Simulation summary

formula & space group & case & experiment & functional & remark & result \\
\hline
orthorhombic SmScO3 (samarium scandium oxide) & Pnma & - & - & r²SCAN+D3 & - & elastic stiffness c33 301 GPa; elastic stiffness c44 90.1 GPa; elastic stiffness c66 110 GPa \\
tetragonal CdMoTeO6 (cadmium telluromolybdate) & P-42_1m & - & band gap 3.59 eV (tetragonal) & BEEF-vdW & - & theoretical smallest direct gap 3.38 eV \\
Fe2P-type GePd2 & - & - & a = 6.673, c = 3.386 Å (Fe2P type) & RPBE & - & lattice parameter along the a axis 6.808 Å; unit-cell parameter c 3.545 Å \\
trigonal MnBr2 (manganese dibromide) & P-3m1 & - & MnBr2 (P-3m1): band gap 5.1 eV (film, 2 layers, 1.7 K, scanning tunnelling spectroscopy) & B3LYP & it relaxed far from the starting structure & theoretical smallest direct gap 4.74 eV \\
rock-salt SrO & Fm-3m & - & volume 17.19 Å³/atom (298 K, diffraction) & revPBE & - & average volume per atom 18.0 Å³/atom \\
L12 IrMn3 & - & - & - & vdW-DF-cx & - & magnetic moment 0.32 μB per atom \\
rock-salt RbBr & Fm-3m & - & formation enthalpy -389.2 kJ/mol (298 K, thermochemical table) & vdW-DF2 & - & formation energy per atom -1.90 eV/atom \\
wurtzite cadmium(II) selenide & - & - & shear modulus 15.3 GPa, Young's modulus 50 GPa, Poisson's ratio 0.37, C11 70.46 GPa (hexagonal, single crystal, 298 K), C12 45.2 GPa (hexagonal, single crystal, constant electric field), C13 39.3 GPa (single crystal, 298 K) & MS2 & - & G_iso 14.7 GPa; E_iso 40.2 GPa; Poisson's ratio (polycrystalline average) 0.369; elastic stiffness c11 72.0 GPa; elastic stiffness c12 43.8 GPa; elastic stiffness c13 36.9 GPa \\
cubic SiI4 (tetraiodosilane) & Pa-3 & - & formation enthalpy -199.2 kJ/mol, or -0.4129 eV/atom (298 K) & MACE-MPA-0 (a learned potential that was trained on PBE), at its own relaxed structure and not DFT's & - & formation energy per atom -0.37 eV/atom \\
hexagonal tungsten monocarbide & P-6m2 & - & C33 972 GPa (single crystal), C44 328 GPa (single crystal) & MS2 & - & elastic stiffness c33 1003 GPa; elastic stiffness c44 326 GPa; elastic stiffness c66 246 GPa \\
CsBa2SnS4Cl & P21/c & on the r2SCAN+rVV10 structure & - & GLLB-SC & - & theoretical smallest direct gap 4.70 eV \\
C15 TaV2 & - & - & bulk modulus 194 GPa (C15, 298 K) & SCAN & - & bulk elastic modulus 212 GPa \\
X2-yttrium monosilicate & - & - & electronic permittivity 3.12 (middle principal value, infrared generalized ellipsometry) & B3LYP & - & high-frequency relative permittivity 3.12 \\
CsCl-type AgLa & - & - & volume 26.58 Å³/atom (diffraction) & MS2 & - & average volume per atom 27.0 Å³/atom \\
defect chalcopyrite mercury gallium sulfide & - & - & band gap 2.84 eV (defect chalcopyrite, 298 K) & HSE06+D3 & - & theoretical band gap 2.79 eV \\
orthorhombic FeLuO3 & - & - & optical gap 2.06 eV (taking the gap as direct, at an unstated temperature, from a Tauc plot of absorbance, on a powder) & HSE06+D3 & - & theoretical smallest direct gap 3.69 eV \\